Simulation summary

PBEsol run on copper(I) fluoride [F-43m, cubic] finished: volume = 13.5 Å³ per atom
r²SCAN+D3 run on α-lithium oxide finished: bulk modulus = 92 GPa [observed: bulk modulus = 82 GPa (300 K, from elastic constants by inelastic neutron scattering)]
r²SCAN+D4 run on rock-salt CaSe [Fm-3m] finished: calculated band gap = 2.50 eV [observed: band gap = 3.85 eV (NaCl structure, 2 K, indirect, X-Gamma)]
PBEsol run on cesium silver bismuth bromide [Fm-3m, cubic] (remark: the highest polar mode's) finished: TO phonon at Γ = 145 cm⁻¹